Computed values

With r2SCAN, we obtain for Zn4TeS3 (R3m) a volume of 21.7 Å³ per atom.
Calculations on ZnTe2 (P-421m) with r2SCAN+rVV10 yield a volume of 31.4 Å³ per atom.
With r2SCAN+rVV10, we obtain for BaO (barium monoxide) (P63/mmc) a volume of 24.6 Å³ per atom.
With r2SCAN+rVV10, we obtain for RaBaPt (P3m1) a volume of 46.0 Å³ per atom.
Calculations on CsNaWOF6 (Cmc21) with r2SCAN yield a volume of 16.1 Å³ per atom.
Calculations on Li3Nb2V5Pd4 (Pmma) with r2SCAN yield a volume of 14.2 Å³ per atom.
Calculations on Sr2Bi (I-42d) with r2SCAN yield a volume of 43.0 Å³ per atom. Measurements on Sr2Bi (I4/mmm) find a volume of 36.98 Å³/atom (diffraction).
Calculations on HfTaB3 (Cmcm) with r2SCAN yield a volume of 10.4 Å³ per atom.
With PBEsol, we obtain for tetragonal tantalum metal (P42/mnm) a volume of 18.1 Å³ per atom. Experiment gives Ta (P-421m) a volume of 18.41 Å³/atom (diffraction).
With r2SCAN, we obtain for SrCu6In6 (Immm) a volume of 18.0 Å³ per atom.
With r2SCAN, we obtain for Ca3N2 (calcium nitride) (Ia-3) a volume of 18.5 Å³ per atom.
Calculations on LiAgZnGaAlS5 (P21) with HSE06 yield a volume of 20.6 Å³ per atom.
With r2SCAN, we obtain for La3Ag4Zn2As6 (P31m) a volume of 22.9 Å³ per atom.
Calculations on Mg2Ir5ZnB2 (P4/mbm) with r2SCAN yield a volume of 12.9 Å³ per atom.
Calculations on Sr8Ca7CuO16 (P1) with r2SCAN yield a volume of 15.5 Å³ per atom.
With r2SCAN+rVV10, we obtain for HfSnN2 (R3m) a volume of 15.4 Å³ per atom.
Calculations on Zr4NbGe3 (I4/mcm) with r2SCAN yield a volume of 18.9 Å³ per atom.
With r2SCAN, we obtain for AlPaO4 (I41/amd) a volume of 12.8 Å³ per atom.
Calculations on Zr5O6S4 (I4/mmm) with HSE06 yield a volume of 13.0 Å³ per atom.
With r2SCAN, we obtain for Zr5Sb3O (Pnma) a volume of 21.5 Å³ per atom.
With r2SCAN, we obtain for Ag3Ga2(AsO4)3 (Ia-3d) a volume of 11.8 Å³ per atom.
With r2SCAN+rVV10, we obtain for InBAs2 (I-42d) a volume of 19.6 Å³ per atom.
With r2SCAN, we obtain for BaSc2Se4 (Pnma) a volume of 26.0 Å³ per atom.
With r2SCAN, we obtain for CaScMg7Sn (Cmcm) a volume of 24.3 Å³ per atom.
Calculations on HfZr2TiSi6Se2 (P4mm) with r2SCAN yield a volume of 17.5 Å³ per atom.
Calculations on CaAu3Ta6Nb5O30 (R3) with r2SCAN yield a volume of 12.4 Å³ per atom.
With HSE06, we obtain for MgAl2O4 (Cmm2) a volume of 9.4 Å³ per atom. Experimentally, MgAl2O4 (Fd-3m) has a volume of 9.45 Å³/atom (diffraction).
Calculations on CoAl3O6 (Ia-3) with HSE06 yield a volume of 8.7 Å³ per atom.
Calculations on NaMoO2 (R-3m) with r2SCAN yield a volume of 10.5 Å³ per atom.
Calculations on Ca2Pt (I4/mcm) with r2SCAN+rVV10 yield a volume of 26.0 Å³ per atom.
With r2SCANh, we obtain for Li5TiN3 (Imm2) a volume of 9.3 Å³ per atom.
With r2SCAN+rVV10, we obtain for LiGdHg2Cd12S16 (I-42m) a volume of 25.1 Å³ per atom.